Simulation summary

crystal  symmetry  system  functional  remark  average volume per atom [Å³/atom]  measured
SnIn2Co2Sb  R3m, rhombohedral  -  DFT-PBEsol  -  19  -
AlPd4La  Cmmm, orthorhombic  -  DFT-PBEsol  -  18  -
SnCoBr6  R-3, rhombohedral  -  N12  -  27  -
CdSe  P3_121, trigonal  -  PET-MAD-S 1.6 (machine-learned potential)  -  25  CdSe (P63mc): volume 28.05 Å³/atom (diffraction)
PbCa2  Pnma, orthorhombic  -  DFT-PBEsol  doubtful: two programs disagree under PBEsol  31  -
stannite CdCu2GeSe4  I-42m, tetragonal  +2.4% uniaxial strain along [110]  SOGGA  -  23  -
In2AuIrLi4  P-6m2, hexagonal  -  r²SCAN+SOC  -  18  -
Al3Ga4NAs6  R3m, rhombohedral  -  PET-OMat-S (machine-learned potential)  -  22  -
ZrCa2O2Se2  I4/mmm, tetragonal  -  DFT-HSE06  -  19  -
Al2CdB6  P6/mmm, hexagonal  -  PET-OMAD-S (machine-learned potential)  -  9  -
CoV7  Pm-3, cubic  -  mBEEF  -  13  -
Pt6HfCr  P4/mmm, tetragonal  -  rMS-RPBEl  -  15  -
Ni5PtSi6  Pmm2, orthorhombic  -  HSE12s+SOC  -  12  -
D019 SnV3  P6_3/mmc, hexagonal  -1% biaxial strain in the (0001) plane  DFT-r2SCAN  -  15  unstrained SnV3 (P63/mmc): volume 15.99 Å³/atom (diffraction)
WSc6O12  R-3, rhombohedral  +1% uniaxial strain along [1-100]  DFT-HSE06  -  11  unstrained WSc6O12 (R-3): volume 11.64 Å³/atom (diffraction)
AlNiLa2O6  R-3, rhombohedral  spins alternating (10-11) planes  DFT-r2SCAN  -  11  -
Pt3SnSb2  Cmcm  -  MACE-MPA-0 (machine-learned potential)  -  21  -
BiMg2KRbSb  Aem2, orthorhombic  -  optPBE-vdW  -  34  -
HfZr2VN4  C2  no spin  DFT-HSE06  -  11  -
Sn3S  P6_322, hexagonal  -  DFT-PBEsol  -  27  -
CuNi5  P-6m2, hexagonal  -  DFT-HSE06  doubtful  12  -
VBaAs2O8  C2/m, monoclinic  +1% biaxial strain in the (001) plane  DFT-PBEsol  -  15  unstrained VBaAs2O8 (P21/c): volume 13.99 Å³/atom (diffraction)
A15 Mo3Pt  Pm-3n  at 5 GPa  PET-MAD-S 1.6 (machine-learned potential)  -  15  Mo3Pt (Pm-3n) at ambient pressure: volume 15.50 Å³/atom (diffraction)
Al3Bi2P3S3  Pmm2, orthorhombic  -  PET-OMat-S (machine-learned potential)  -  26  -
PtAgCu2Al6  P3m1  -  HSE03+SOC  -  16  -
akimotoite (MgSiO3)  -  -1.5% biaxial strain in the (11-20) plane  rigid-ion Morse (force field)  -  9  unstrained MgSiO3 (R-3): volume 8.75 Å³/atom (diffraction)
Co6NiMn5  Cmmm, orthorhombic  -  DFT-r2SCAN  -  12  -
PtCa2O4  Cmmm, orthorhombic  at 12 GPa  MACE-MPA-0 (machine-learned potential)  -  13  -
AuSn3Nb8C4  Imm2, orthorhombic  at 3 GPa  DFT-PBEsol  -  15  -
Ti2V2C3  C2/m  -0.75% biaxial strain in the (001) plane  PET-MAD-S 1.6 (machine-learned potential)  -  11  -
ordered MoReS2.5Te0.5Se  Pm, monoclinic  +1.5% uniaxial strain along [100]  rVV10  -  20  -
Cu3Au-type SnPd3  -  -  rSCAN  -  16  volume 15.61 Å³/atom (diffraction)